{"formula": "SrSi2-type BaSi₂", "case": "+2% biaxial strain in the (111) plane, other dimensions held", "xc": "MACE-MPA-0 (machine-learned potential)", "remark": "without LO-TO splitting", "ω_max(Γ) [1/cm]": 278, "experiment": "BaSi2 (orthorhombic, Pnma): highest zone-centre phonon = 486 cm⁻¹ (film, Raman microscopy)"}
{"formula": "orthorhombic GaCuMo₂", "sg": "#47", "xc": "PET-MAD-S 1.6 (machine-learned potential)", "remark": "without LO-TO splitting", "ω_max(Γ) [1/cm]": 228}
{"formula": "hexagonal TaWS₂Se₂", "sg": "#187", "xc": "rVV10", "remark": "without LO-TO splitting", "ω_max(Γ) [1/cm]": 391}
{"formula": "tetragonal RuW₂Ta₃", "sg": "#123", "xc": "DFT (PBEsol)", "remark": "without LO-TO splitting", "ω_max(Γ) [1/cm]": 218}
{"formula": "SiGe4C", "sg": "P3m1", "case": "+2.25% uniaxial strain along [1-100]", "xc": "GFN1-xTB (tight binding)", "remark": "without LO-TO splitting", "ω_max(Γ) [1/cm]": 536}
{"formula": "tetragonal Ga₄PAs₂Sb", "sg": "#121", "xc": "r2SCAN meta-GGA", "remark": "without LO-TO splitting", "ω_max(Γ) [1/cm]": 350}
{"formula": "Sc2Ni2Ge", "sg": "Immm", "xc": "HSE06 hybrid DFT", "remark": "without LO-TO splitting", "ω_max(Γ) [1/cm]": 271}
{"formula": "TaPd2Ni", "sg": "P4/mmm", "case": "-1.2% biaxial strain in the (001) plane", "xc": "HSE03", "remark": "without LO-TO splitting", "ω_max(Γ) [1/cm]": 235}
{"formula": "trigonal KCsSeS", "sg": "#156", "xc": "PET-MAD-S 1.6 (machine-learned potential)", "remark": "without LO-TO splitting", "ω_max(Γ) [1/cm]": 369}
{"formula": "ScBiS2", "sg": "C2/c", "case": "-2.4% uniaxial strain along [010]", "xc": "DFT-LDA", "remark": "without LO-TO splitting", "ω_max(Γ) [1/cm]": 381}
{"formula": "cubic SnCoMn₂", "sg": "#216", "xc": "HSE06 hybrid DFT", "remark": "without LO-TO splitting", "ω_max(Γ) [1/cm]": 239}
{"formula": "2H-TaS₂", "sg": "#194", "xc": "BEEF-vdW", "remark": "without LO-TO splitting", "ω_max(Γ) [1/cm]": 386, "experiment": "highest zone-centre phonon = 400 cm⁻¹ (2H, Raman spectroscopy)"}
{"formula": "perovskite YLaO₃", "case": "at 6 GPa", "xc": "DFT (PBEsol)", "remark": "without LO-TO splitting", "ω_max(Γ) [1/cm]": 633}
{"formula": "Hf2Pt2GaSb", "sg": "I-42d", "xc": "r2SCAN meta-GGA", "remark": "without LO-TO splitting", "ω_max(Γ) [1/cm]": 200}
{"formula": "Mg2PtPd", "sg": "P4/mmm", "xc": "HSE06 hybrid DFT", "remark": "without LO-TO splitting", "ω_max(Γ) [1/cm]": 320}
{"formula": "TlMgGaCl6", "sg": "P312", "xc": "r2SCAN meta-GGA", "remark": "without LO-TO splitting", "ω_max(Γ) [1/cm]": 306}
{"formula": "ZrV3C4", "sg": "Pmm2", "case": "on the lattice of TiV3C4", "xc": "DFT (PBEsol)", "remark": "without LO-TO splitting", "ω_max(Γ) [1/cm]": 765}
{"formula": "orthorhombic Hf₆TeSe₃", "sg": "#38", "case": "+1.5% biaxial strain in the (001) plane, other dimensions held", "xc": "r2SCAN+D3(BJ)", "remark": "without LO-TO splitting", "ω_max(Γ) [1/cm]": 202}
{"formula": "rhombohedral GeAs₂Te₄", "sg": "#166", "case": "+1.2% biaxial strain in the (0001) plane", "xc": "DFT-LDA", "remark": "without LO-TO splitting", "ω_max(Γ) [1/cm]": 193}
{"formula": "Cs2SeCl4Br2", "sg": "I4/mmm", "case": "-3% biaxial strain in the (001) plane", "xc": "DFT (PBEsol)", "remark": "without LO-TO splitting", "ω_max(Γ) [1/cm]": 264}
{"formula": "rhombohedral NiSrBr₆", "sg": "#166", "xc": "DFT (PBEsol)", "remark": "without LO-TO splitting", "ω_max(Γ) [1/cm]": 260}
{"formula": "rhombohedral AlGaN₂", "sg": "#166", "case": "+1.6% uniaxial strain along [11-20]", "xc": "r2SCAN meta-GGA", "remark": "without LO-TO splitting", "ω_max(Γ) [1/cm]": 709}
{"formula": "trigonal AlGa₂As₃", "sg": "#156", "xc": "HSE06 hybrid DFT", "remark": "without LO-TO splitting", "ω_max(Γ) [1/cm]": 385}
{"formula": "tetragonal Ga₆InAs₇", "sg": "#119", "xc": "r2SCAN meta-GGA", "remark": "without LO-TO splitting", "ω_max(Γ) [1/cm]": 279}
{"formula": "tetragonal Al₂ZnSc₃", "sg": "#123", "xc": "HSE06 hybrid DFT", "remark": "without LO-TO splitting", "ω_max(Γ) [1/cm]": 286}
{"formula": "rhombohedral InB₄NSb₄", "sg": "#160", "xc": "DFT (PBEsol)", "remark": "without LO-TO splitting", "ω_max(Γ) [1/cm]": 886}
{"formula": "Lu6N3S2O", "sg": "C2/m", "xc": "HSE06 hybrid DFT", "remark": "without LO-TO splitting", "ω_max(Γ) [1/cm]": 482}
{"formula": "GeSc2Te4", "sg": "R-3m", "case": "+1.5% biaxial strain in the (0001) plane", "xc": "rVV10", "remark": "without LO-TO splitting", "ω_max(Γ) [1/cm]": 223}
{"formula": "tetragonal PtGdMgGe₂", "sg": "#119", "xc": "HSE06 hybrid DFT", "remark": "without LO-TO splitting", "ω_max(Γ) [1/cm]": 315}
{"formula": "Ta2Pb", "sg": "I4/mmm", "case": "-1.2% biaxial strain in the (110) plane", "xc": "r2SCAN meta-GGA", "remark": "without LO-TO splitting", "ω_max(Γ) [1/cm]": 168}
{"formula": "rhombohedral HfCuAs₂", "sg": "#166", "xc": "SevenNet-l3i5 (machine-learned potential)", "remark": "doubtful: it relaxed to a cell whose proportions differ from the given one's by over 8%; without LO-TO splitting", "ω_max(Γ) [1/cm]": 212}
{"formula": "trigonal Zn₂Ag₂ZrSr", "sg": "#164", "xc": "DFT (PBEsol)", "remark": "without LO-TO splitting", "ω_max(Γ) [1/cm]": 188}